Calculated properties

A neutral Hg vacancy in CdHgSTe (P3m1) (relative to the pure elements, supercell of 36 atoms) was studied in PET-OMat-S+D3(BJ) (machine-learned potential), where its defect formation energy equals 1.61 eV. Within DFT (PBEsol), the (110) surface plane of elemental manganese (Mn) (Fm-3m) (film thickness 13.5 Å) (remark: doubtful) is found to have a density of states within about 0.2 eV of the Fermi level of 1.417 states/eV per atom. Within DFT (PBE), Fe3PtPd2(110) surface (P4/mmm) (film thickness 7.7 Å) is found to have a mean distance to the nearest neighbour of 2.605 Å, a distance between the film's outermost nuclei of 5.815 Å and a shortest distance between two atoms of 2.565 Å. Within DFT (PBEsol), Ca2Si2As3Br3 (Cm) is found to have a lattice constant a of 18.77 Å, a lattice constant b of 4.077 Å, a lattice constant c of 7.085 Å, a density of 3.720 g/cm³, a mean distance to the nearest neighbour of 2.549 Å and a β of the conventional cell of 98.51 °. Within EAM (force field), body-centered cubic elemental tantalum(111) surface (film thickness 4.7 Å) is found to have a surface energy of 2.55 J/m². When Ta (Im-3m) is measured, the mean surface energy is 2.5 J/m² (at the melting point). pyrite-type PtSb2 (Pa-3) was studied in r2SCAN meta-GGA, where its lattice constant a equals 6.502 Å. Experiment gives it a = 6.44 Å (pyrite type). ilmenite-type manganese metatitanate was studied in DFT-LDA, where its largest spin moment on one atom equals 4.571 μB. Experiment gives MnTiO3 (R-3) an ordered moment of 4.55 μB (powder, for Mn, 4.2 K, neutron diffraction). Within DFT (PBEsol), In4NSb3 (P-4m2) is found to have a lattice constant a of 4.332 Å and a lattice constant c of 12.22 Å.